First-principles data

formula & symmetry & case & method & result & expt. \\
\hline
lutetium tantalate & P$\bar{4}$m2 & at 15 GPa & PBE & minimum optical phonon frequency ω$_{min}$ at the Γ point (imaginary modes negative) -119.8 1/cm; mean clamped-ion dielectric constant 5.953; direction-averaged n(0) 2.440; birefringence n$_{∥}$ − n$_{⊥}$ relative to the optic axis -0.235 & LuTaO4 (M'-type fergusonite, P2/a, P2/c) at ambient pressure: electronic permittivity = 4.18 (ceramic, 300 K, infrared reflectivity fit) \\
RuO2 & P42/mnm & -0.5% uniaxial strain along [001] & PET-MAD-S 1.6 (machine-learned potential) & minimum optical phonon frequency ω$_{min}$ at the Γ point (imaginary modes negative) 168.4 1/cm & - \\
Zn2SnGeO6 & R3 & - & SevenNet-0 (machine-learned potential) & minimum optical phonon frequency ω$_{min}$ at the Γ point (imaginary modes negative) 99.16 1/cm & - \\
Li$_{2}$Pd & P6/mmm & - & PET-MAD-S 1.6 (machine-learned potential) & minimum optical phonon frequency ω$_{min}$ at the Γ point (imaginary modes negative) -127.0 1/cm & - \\
α-cristobalite-like carbon dioxide & - & - & PBEsol+D3(BJ) & minimum optical phonon frequency ω$_{min}$ at the Γ point (imaginary modes negative) 162.0 1/cm & - \\
Ge$_{4}$Si & I$\bar{4}$m2 & - & PBEsol & minimum optical phonon frequency ω$_{min}$ at the Γ point (imaginary modes negative) 63.07 1/cm & - \\
AuAg$_{12}$In$_{3}$ & Pmmm & - & PET-OMAD-S (machine-learned potential) & minimum optical phonon frequency ω$_{min}$ at the Γ point (imaginary modes negative) 34.37 1/cm & - \\
HfNbO4 & Pmn21 & - & PET-OMat-S (machine-learned potential) & minimum optical phonon frequency ω$_{min}$ at the Γ point (imaginary modes negative) 71.61 1/cm & - \\
Ru$_{7}$Ni & Im$\bar{3}$m & - & GFN1-xTB (tight binding) & minimum optical phonon frequency ω$_{min}$ at the Γ point (imaginary modes negative) -249.0 1/cm & - \\
praseodymium nitride & Fm$\bar{3}$m & (001) in-plane biaxial strain of +1% & SevenNet-0 (machine-learned potential) & minimum optical phonon frequency ω$_{min}$ at the Γ point (imaginary modes negative) 148.9 1/cm & - \\
HgBi3 & Pm-3m & - & MACE-MPA-0 (machine-learned potential) & minimum optical phonon frequency ω$_{min}$ at the Γ point (imaginary modes negative) -31.78 1/cm & - \\
Fe$_{14}$CoNi & Cmmm & - & SevenNet-0 (machine-learned potential) & minimum optical phonon frequency ω$_{min}$ at the Γ point (imaginary modes negative) 57.40 1/cm & - \\
Ca$_{4}$BiAs & I4mm & - & PET-OMAD-S (machine-learned potential) & minimum optical phonon frequency ω$_{min}$ at the Γ point (imaginary modes negative) 68.64 1/cm & - \\
WMoSe$_{4}$ & - & nanosheet, uniaxial strain of +1.5% in the sheet plane, transverse to the shortest primitive vector, no Poisson relaxation & Stillinger-Weber (force field) & minimum optical phonon frequency ω$_{min}$ at the Γ point (imaginary modes negative) 120.7 1/cm & - \\
Al2AsSb & R3m & - & MACE-MPA-0 (machine-learned potential) & minimum optical phonon frequency ω$_{min}$ at the Γ point (imaginary modes negative) 60.50 1/cm & - \\
2H-gold & - & (11$\bar{2}$0) in-plane biaxial strain of +1% & EAM (force field) & minimum optical phonon frequency ω$_{min}$ at the Γ point (imaginary modes negative) 43.09 1/cm & - \\
CdHgS2 & P3m1 & - & PET-OMat-S (machine-learned potential) & minimum optical phonon frequency ω$_{min}$ at the Γ point (imaginary modes negative) 32.85 1/cm & - \\
In3GaAl3As7 & R3m & - & MACE-MPA-0 (machine-learned potential) & minimum optical phonon frequency ω$_{min}$ at the Γ point (imaginary modes negative) 26.81 1/cm & - \\
CdZn$_{3}$O$_{4}$ & P3m1 & +4.5% strain along [0001], no Poisson relaxation & PBEsol & minimum optical phonon frequency ω$_{min}$ at the Γ point (imaginary modes negative) 50.95 1/cm & - \\
CdHg$_{3}$Zn$_{2}$S$_{6}$ & P3m1 & - & PET-MAD-S 1.6 (machine-learned potential) & minimum optical phonon frequency ω$_{min}$ at the Γ point (imaginary modes negative) 18.86 1/cm & - \\
SBN50 & P2/m & - & MACE-MPA-0+D3(BJ) (machine-learned potential) & minimum optical phonon frequency ω$_{min}$ at the Γ point (imaginary modes negative) -96.66 1/cm & - \\
ScZn$_{4}$ & I4/mmm & - & PET-MAD-S 1.6 (machine-learned potential) & minimum optical phonon frequency ω$_{min}$ at the Γ point (imaginary modes negative) 22.74 1/cm & - \\
Cd2HfZrO6 & I4/m & - & SevenNet-0 (machine-learned potential) & minimum optical phonon frequency ω$_{min}$ at the Γ point (imaginary modes negative) -206.9 1/cm & - \\
lanthanum disilicate & Fd$\bar{3}$m & -2.4% strain along [001], no Poisson relaxation & r²SCAN+rVV10 & minimum optical phonon frequency ω$_{min}$ at the Γ point (imaginary modes negative) 40.93 1/cm & - \\